DFT results

revPBE+D3(BJ) run on B3 BeSe (remark: without LO-TO splitting) finished: highest zone-center phonon frequency = 537 cm⁻¹ [expt.: BeSe (F-43m): highest zone-centre phonon = 501 cm⁻¹ (film, Raman scattering)]
CHGNet 0.3.0 (machine-learned potential) run on Nb3WO8 (Cmmm), -0.75% biaxial strain in the (100) plane (remark: doubtful: it relaxed to a cell whose proportions differ from the given one's by over 8%) finished: energy relative to the unstrained cell = 1.381 meV/atom, mean in-plane stress, positive in tension = -2.527 GPa
GW (G₀W₀@PBE) run on PbSnO3 (P4mm, No. 99) finished: calculated band gap = 2.89 eV [expt.: PbSnO3 (Fd-3m): band gap = 2.8 eV (powder, UV-vis diffuse reflectance)]
PW91 run on TaAs2 (C2/m, No. 12), +0.8% biaxial strain in the (010) plane finished: energy relative to the unstrained cell = 2.265 meV/atom, mean in-plane stress, positive in tension = 2.452 GPa
MACE-MPA-0 (machine-learned potential) run on Ni4Ag3In3 (P2/m, No. 10), +2.25% biaxial strain in the (100) plane, other dimensions held finished: energy relative to the unstrained cell = 10.29 meV/atom, mean in-plane stress, positive in tension = 3.952 GPa
PET-OMat-S+D3(BJ) (machine-learned potential) run on GdScAlN3 (Imm2, No. 44) finished: lowest optical phonon at the zone centre (negative if imaginary) = -238.5 cm⁻¹
PBE run on CuMnSeTe (Cm) (remark: doubtful: it includes the strain energy of another functional's geometry) finished: formation energy = -0.22 eV per atom
rSCAN run on BN (P-6m2) (remark: doubtful: it includes the strain energy of another functional's geometry) finished: energy relative to the P63/mmc structure = -1.94 meV/atom
PBE0@PBE run on KLaSn2O6 (P4/mmm, No. 123) finished: calculated smallest direct gap = 4.465 eV
HSE06@PBE run on Al3P2As (Imm2) finished: calculated band gap = 2.15 eV
PBE run on HfZrGeTiO8 (I-4), on the lattice of HfZrGeSiO8 finished: calculated band gap = 3.26 eV
PBE run on LiAg3 (I4/mmm, No. 139) finished: volume = 17.1 Å³ per atom
MS2 run on HfMn6Sn6 (P6/mmm, No. 191), spins alternating (0001) planes finished: density of states within about 0.4 eV of the Fermi level = 0.583 states/eV per atom, largest spin moment on one atom = 2.631 μB [expt.: HfMn6Sn6 (P6/mmm): ordered moment = 2.18 μB (powder, for Mn, 2 K, neutron diffraction)]
GFN1-xTB (tight binding) run on Ge15Si (Pm, No. 6) finished: volume = 24.2 Å³ per atom
r2SCAN+rVV10 run on AgAl (P-3m1, No. 164) finished: volume = 16.3 Å³ per atom [expt.: AgAl (R-3m): volume = 17.18 Å³/atom (diffraction)]
PBE+D3(BJ) run on Bi2Se3 (Pnma) (remark: doubtful) finished: hole mass (harmonic mean over directions) = 0.331 m_e [expt.: Bi2Se3 (R-3m): hole mass = 0.12 m_e]
PBEsol run on Sn3GeO8 (P2, No. 3) finished: formation energy = -1.67 eV per atom
PBE run on AlB2N3 (Imm2, No. 44), +0.75% shear strain between [010] and [001] (remark: without LO-TO splitting) finished: highest zone-center phonon frequency = 931 cm⁻¹
HSE06@PBE run on InGa2P3 (Cm), +2.25% uniaxial strain along [100], other dimensions held finished: calculated smallest direct gap = 1.799 eV
r2SCAN run on B2 NiAl (Pm-3m), at 3 GPa finished: volume = 11.5 Å³ per atom [expt.: NiAl (Pm-3m) at ambient pressure: volume = 11.96 Å³/atom (diffraction)]
LAK run on SrPt3O6 (Cmmm, No. 65), on the lattice of CaPt3O6 finished: calculated smallest direct gap = 0.236 eV
PET-MAD-S 1.6+D3(BJ) (machine-learned potential) run on MgZn4SSe4 (Imm2) (remark: without LO-TO splitting) finished: highest zone-center phonon frequency = 371 cm⁻¹
PBEsol run on DyFeCo4 (P-6m2, No. 187), -0.5% biaxial strain in the (0001) plane finished: volume = 13.1 Å³ per atom
revPBE run on InAsS4, sheet, +1% biaxial strain in its plane finished: work function = 6.13 eV
r2SCAN run on Ge2Sb2Te5 (Cm, No. 8), +1.5% uniaxial strain along [001] finished: energy relative to the unstrained cell = 1.159 meV/atom, uniaxial stress, positive in tension = 0.777 GPa
PBEsol+D3(BJ) run on InGaNSb (R3m), -2.4% uniaxial strain along [0001] finished: density of states within about 0.2 eV of the Fermi level = 0.197 states/eV per atom
PBE+D3(BJ) run on ZnCl2 (R-3m, No. 166) finished: elastic constant C33 = 25.50 GPa, elastic constant C44 = 5.18 GPa, Poisson's ratio (Hill average) = 0.295
PBE run on BaSrRu2O6 (P4/mmm, No. 123) finished: net magnetic moment = 0.38 μB per atom
MACE-MPA-0 (machine-learned potential) run on zinc-blende ZnO finished: volume = 12.4 Å³ per atom [expt.: ZnO (P63mc): volume = 11.90 Å³/atom (293 K, diffraction)]
HSE03 run on Sr2ZrTiO6 (I4/m, No. 87), -1% uniaxial strain along [001] finished: calculated smallest direct gap = 3.959 eV
PBE run on FeNiO4, ultrathin sheet finished: work function = 7.36 eV
r2SCAN+rVV10 run on Al7Ge2Si7 (P3m1, No. 156), on the lattice of Sn7Ge2Si7 finished: density of states within about 0.4 eV of the Fermi level = 0.489 states/eV per atom